At the MACE-MPA-0 (machine-learned potential) level, SnHfGeSiO8 (space group Pmmm) shows a modulus of rigidity (Hill average) of 105.4 GPa, a VRH-averaged elastic modulus E of 268.5 GPa, a highest Γ-point phonon frequency of the simulation cell of 871.6 1/cm, a VRH Poisson's ratio of 0.274, a longitudinal wave speed c_L in a polycrystal of 7.113 km/s and an aggregate shear-wave velocity V_S of 3.971 km/s.
At the GGA-PBE level, neutral Te on the Ga site (site 3 of 3) in a sheet of gallium telluride GaTe (36 atoms/cell) (remark: doubtful) shows an electron affinity (EA) of 4.36 eV.
At the r²SCAN level, the tungsten molybdenum silicide W3Mo2Si10 (space group Fmmm) shows a DOS near E_F (about ±0.4 eV) of 0.096 states/eV per atom.
According to GGA-PBEsol, a neutral native W interstitial in tungsten cobalt silicide WCoSi4 (space group P4/mmm) (24 atoms/cell) has a maximum displacement of a host atom from its unrelaxed position of 0.409 angstrom.
According to LDA, rhombohedral CrCl3 has a calculated E_g of 1.42 eV. Experimentally, it has an optical gap of 1.76 eV (single crystal, low-temperature absorbance).
According to GGA-PBEsol, AgAuRe2O8 (space group I-4) has an electron effective mass m* of 0.78 m0.
At the MACE-MPA-0 (machine-learned potential) level, a neutral vacancy on the N sublattice (site 1 of 4) in alpha-Ge3N4 (N-rich limit, 28-atom supercell) shows a formation enthalpy of 2.05 eV.
According to GGA-PBE, the (110) surface of IrCo2Ni (space group Pmmm) (4.2 Å film) (remark: not the ground state) has a surface energy σ of 1.98 J/m2.
According to WC, the Ti-Au-Cu compound Ti2AuCu (space group P4mm) has a DOS near E_F (about ±0.2 eV) of 0.555 states/eV per atom and an average electron speed at the Fermi level of 3.923 10⁵ m/s.
At the GGA-PBE level, a neutral Ti vacancy (11-fold site) in Ti2P (space group P-62m) (27-atom cell) (remark: doubtful) shows a DOS near E_F (about ±0.4 eV) of 0.702 states/eV per atom.
At the GGA-PBE level, a neutral vacancy on the Cr sublattice in chromium iron cobalt silicide CrFeCoSi (space group F-43m) (32 atoms/cell) (remark: doubtful) shows a DOS near E_F (about ±0.4 eV) of 0.791 states/eV per atom, a spin polarisation in the vicinity of the Fermi level of 5.55 %, a net μ_spin per cell of 22.5 μ_B and a largest local magnetic moment (spin contribution) of 2.563 μ_B.
At the PET-OMat-S (machine-learned potential) level, fcc Ti shows a V/N of 17.2 Å^3/atom. As measured, Ti (P63/mmc) has a volume of 17.64 Å³/atom (diffraction).